Computed values

compound; space group; functional; volume [Å³ per atom]; expt.
Mg2ScSbO6; R3; HSE06; 10.9; -
CaNiSi₃; I4mm; r2SCAN; 15.9; -
Cs₆InAs₃; P2₁/m; r2SCAN+rVV10; 39.0; volume 39.83 Å³/atom (diffraction)
SnP₂S₆; R3; r2SCAN+rVV10; 22.6; -